RhCu [Pm-3m] was studied in PBEsol+DMFT, where its largest lasting moment of a d shell in the paramagnet equals 0.326 μB, its largest instantaneous moment of a d shell equals 1.262 μB and its mass enhancement of the quasiparticles equals 1.379.
Within rev-vdW-DF2, HfTi₂C₃ [P3m1, no. 156] is found to have a calculated smallest direct gap of 0.318 eV.
Rh₂PtCu₃ [Amm2, no. 38] (under +6.75% shear between [100] and [010]) was studied in PBEsol, where its lowest optical phonon at the zone centre (negative if imaginary) equals 116.4 cm⁻¹.
BaSrOsH₆ [F4̄3m, no. 216] was studied in r2SCAN+D3(BJ)-ATM, where its energy of formation equals -0.7 eV per atom.
Rb2Li2Cd2Se3S [C2] was studied in r2SCAN, where its density equals 4.256 g/cm³, its mean distance to the nearest neighbour equals 2.797 Å, its lattice constant a equals 6.090 Å, its lattice constant b equals 14.28 Å, its lattice constant c equals 6.091 Å and its β of the conventional cell equals 90.20 °.
CoPt2Pd2 [I4mm] was studied in r2SCAN, where its volume equals 14 Å³ per atom.
Within LDA, BaTa₂P₂ [I4/mmm, no. 139] is found to have a volume of 21 Å³ per atom.
NiAlAs [F4̄3m, no. 216] was studied in PBEsol, where its energy of formation equals -0.5 eV per atom.
alpha′-Ag3In [Pm-3m] was studied in LAK, where its volume equals 21 Å³ per atom. When it is measured, the volume is 17.79 Å³/atom (diffraction).
MgZn₂CdTe₄ [Pm, no. 6] was studied in PET-MAD-S 1.6 (machine-learned potential), where its bulk modulus equals 41 GPa.
Within PBEsol on HSE06 bands with spin–orbit coupling, GeS₂ [P4₂/nmc, no. 137] (under +3.6% shear between [100] and [001]) (remark: doubtful) is found to have an electron mobility at 300 K (mean over directions) of 293.5 cm²/(V s).
NbV₃C₄ [Pm3̄m, no. 221] was studied in r2SCAN-L, where its density of states within about 0.2 eV of the Fermi level equals 0.575 states/eV per atom.